Simulation summary

crystal & space group & system & theory & remark & result & lab value \\
\hline
ZnAu6Mg8 & R-3 & v_Mg[0] & r2SCAN meta-GGA & - & total magnetic moment change ΔM upon vacancy formation 0.00 μ_B & - \\
Zr3Mg(100) surface & Pm-3m & - & the study of a molecule's splitting in DFT (r2SCAN, on a path from the gas that only a learned potential relaxed) & on the Zr side of (100) & kinetic barrier to dissociative adsorption of H2 gas with the r2SCAN meta-GGA 0 eV & - \\
CsZr2Br9 & P2/c & - & GW (G0W0 from r2SCAN) & - & calculated band gap 4.85 eV & - \\
SnVO2 & R-3m & - & r2SCAN meta-GGA & the magnetic order is undecided & max. atomic moment 1.50 μ_B; volume magnetization μ0M 0.00 T; absolute value of the spin polarization at EF 0.00 %; ferromagnetic stabilization energy relative to the lowest competing magnetic order -2 meV per magnetic atom & - \\
Te17Se12 & P1 & - & r2SCAN+rVV10 & - & G 6 GPa; E-modulus 15 GPa & - \\
Zr4TiN5 & C2/m & (201) surface & r2SCAN meta-GGA & - & vacuum work function 2.76 eV & - \\
Sn3AgLa3(114) surface & Cmcm & - & r2SCAN meta-GGA & - & specific surface energy 0.74 J/m2 & - \\
Y5AsTe4 & R-3m & - & r2SCAN+rVV10 & - & mean atomic volume 28.0 Å^3/atom & - \\
Ti3Ir3Al2 & P4/mmm & - & r2SCAN meta-GGA & - & E_form -0.85 eV per atom & - \\
PbZn2GeN4 & Pmn21 & - & r2SCAN meta-GGA & - & net magnetic moment μ 0.00 μB per atom & - \\
alpha-RbN3 & - & - & HSE06 hybrid DFT & - & calculated Eg (direct) 5.54 eV; calculated band gap with SOC 5.54 eV & - \\
monoclinic WFeSr2O6 & - & v_Fe[0], Fe-rich conditions & r2SCAN+U & - & energy of formation 1.67 eV & - \\
α-MnAs & - & - & OFR2 & - & calculated density 6.81 g/cm³; electronic density of states at the Fermi level N(EF) 0.57 per eV per atom & density 6.3 g/cm³ \\
stannite CdCu2GeTe4 & - & - & DFT (PBEsol) & - & E_form -0.13 eV per atom & - \\
Ho2Mn2O7 & Fd-3m & - & r2SCAN+rVV10 & 4f moments left out; the magnetic order is undecided & max. atomic moment 2.57 μ_B; volume magnetization μ0M 0.59 T; ferromagnetic stabilization energy relative to the lowest competing magnetic order 1 meV per magnetic atom & saturation moment per atom 1.127 μB (powder, SQUID saturation magnetisation at 5 K) \\
La2O & P4/mmm & - & r2SCAN+rVV10 & - & B0 77 GPa & - \\
SnGeTe2 & Pm & P on Te's site & the study of a defect (r2SCAN+rVV10, against HSE06's band edges) & - & defect formation enthalpy at mid-gap EF under the growth conditions most favourable to the defect 0.22 eV & - \\
Al2CoFe4 & R-3m & elements: metals & r2SCAN meta-GGA & - & lowest energy change on exchanging the positions of two dissimilar atoms -0.45 eV & - \\
L21 AlNbCo2 & - & pair: Al Nb & PET-OMATPES scaled to r2SCAN, in a cluster expansion on structures that the potential relaxed and DFT didn't & or higher & DFT-scaled disordering temperature from a machine-learning potential's cluster expansion 4000 K; T for full site disorder (MLIP-based CE, DFT-scaled) 4000 K & - \\
Al3Co5(010) surface & Cmmm & - & DFT (PBEsol) & - & specific surface energy 2.39 J/m2 & - \\
CuSr3Ge2 & Pnma & - & r2SCAN+rVV10 & - & net magnetic moment μ 0.00 μB per atom & - \\
V5RbSe8 & C2/m & - & r2SCAN+rVV10 & - & E_form -1.08 eV per atom & - \\
Ag16BiMg7O32 & I-4 & - & r2SCAN meta-GGA & - & calculated density 6.65 g/cm³; formation energy with respect to competing phases 83 meV/atom; cohesive energy per atom 3.50 eV per atom; electronic density of states at the Fermi level N(EF) 0.15 per eV per atom & - \\
Zn2PtHf(211) surface & Fm-3m & - & r2SCAN meta-GGA & - & specific surface energy 1.40 J/m2 & - \\